We ran LDA on rock-salt InAs (Fm-3m) and found that its calculated band gap is 0.00 eV. Measurements on InAs (cubic, F-43m) find a band gap of 0.35 eV (293 K).
When HfAl5 (Cmmm) (+2% [001] uniaxial strain) is calculated with vdW-DF-cx, the density of states within about 0.2 eV of the Fermi level is 0.545 states/eV per atom, the energy relative to the unstrained cell is 1.656 meV/atom and the uniaxial stress, positive in tension is 1.652 GPa.
When CaAuPtGe2 (I-4m2) is calculated with optB86b-vdW, the volume is 19.8 Å³ per atom.
We ran BLYP on Ag2CdSiTe4 (I-42m) (remark: doubtful: it includes the strain energy of another functional's geometry) and found that its formation energy is -0.14 eV per atom.
When YCu3Si2 (Cmmm) is calculated with PBEsol, the longitudinal speed of sound in a polycrystal is 5.857 km/s, the transverse speed of sound in a polycrystal is 3.256 km/s and the elastic Debye temperature is 444.2 K.
When RbIF (I4/mmm) is calculated with r²SCAN, the highest zone-centre vibration of the computed cell is 261.5 cm⁻¹.
We ran HSE06 on MgTe (Fm-3m) (at p = 1 GPa) and found that its calculated smallest direct gap is 3.100 eV. Experimentally, MgTe (F-43m) at ambient pressure has a band gap of 3.5 eV (quoted in the Experimental column of Table 1).
When Ba3Lu4O9 (R3) (ε_biax = +2.4% in the (10-10) plane, all other strains zero) is calculated with r²SCAN, the mean in-plane stress, positive in tension is 6.078 GPa.
We ran HISS on Cu2HgSnS2TeSe (Cm) (remark: doubtful) and found that its calculated band gap is 0.96 eV.
When KRhSe2 (R-3m) is calculated with PBEsol (remark: without LO-TO splitting), the highest zone-center phonon frequency is 235 cm⁻¹.
We ran MACE-MPA-0 (machine-learned potential) on GaAlN2 (Pmc21) (-3% equibiaxial strain in (001)) and found that its volume is 10.6 Å³ per atom.
We ran MACE-MPA-0 (machine-learned potential) on ScZn2SbSO5 (P1) and found that its transverse speed of sound in a polycrystal is 3.313 km/s and its elastic Debye temperature is 471.9 K.
When Rh3Ge2 (P-3m1) is calculated with PBEsol, the volume is 14.8 Å³ per atom.
When SrIrCuZn (R3m) is calculated with PBEsol, the density of states within about 0.2 eV of the Fermi level is 0.449 states/eV per atom and the mean Fermi velocity is 4.785 10⁵ m/s.
When Sr2TaNbO7 (Cm) is calculated with HSE06, the mean distance from Nb to its 4 nearest neighbours is 1.865 Å and the mean distance from Ta to its 4 nearest neighbours is 1.878 Å.
We ran PBEsol on SrAgBi (I41md) (at p = 2 GPa) and found that its density of states within about 0.2 eV of the Fermi level is 0.355 states/eV per atom.